DFT results

Li3Al2 in R-3m, No. 166 was studied in PET-OMATPES (a learned potential that was trained on r2SCAN), at its own relaxed structure and not DFT's, where its E_f equals -0.21 eV per atom.
Within optB86b-vdW, Fe2B2O5 in P-1, No. 2 (remark: in its own antiferromagnetic order) is found to have a net magnetization of 0.00 μB per atom.
In(OH)3 in R-3 was studied in PBE0, where its V/N equals 9.1 Å³ per atom.
Zn2Mo3O8 in P63mc, No. 186 was studied in r2SCAN0, where its a-axis length equals 5.720 Å and its unit cell dimension c equals 9.887 Å. In experiments on it, a = 5.784, c = 9.9 Å (293 K, diffraction).
Within r2SCAN+D4, C54 TiSi2 is found to have a bulk modulus of 154 GPa. In experiments on it, the bulk modulus is 148.9 GPa (single crystal, Hill average of Nakamura's measured elastic constants).
BaEr2ZnO5 in Pnma, No. 62 was studied in DFT (PBEsol), where its static k value equals 19.8. Experimentally, BaEr2ZnO5 (Pnma) has a static permittivity of 16.3 (ceramic, at 9.9 GHz).
Within PBE0, Ag7AsS6 in P213, No. 198 is found to have a calculated band-gap energy of 2.26 eV.
Within OFR2, fluorite-type LuH2 in Fm-3m, No. 225 is found to have a longitudinal sound velocity of 4.40 km/s, a transverse speed of sound of 2.62 km/s and a Debye temperature of 394 K. In the lab, LuH2 (Fm-3m) shows a Debye temperature of 361 K.
Within revPBE+D3, rutile MnF2 in P42/mnm (remark: D3 may have made this false; in its own antiferromagnetic order) is found to have a net magnetization of 0.00 μB per atom.
Within rVV10, pseudobrookite-type MgTi2O5 is found to have a V/N of 11.7 Å³ per atom. In the lab, MgTi2O5 (Cmcm) shows a volume of 11.37 Å³/atom (diffraction).
Bi2MnTe4 in R-3m, No. 166 was studied in r2SCAN meta-GGA, where its E_f equals -0.34 eV per atom.
Within rVV10, Ti2GeC MAX phase is found to have an E_f of -0.75 eV per atom.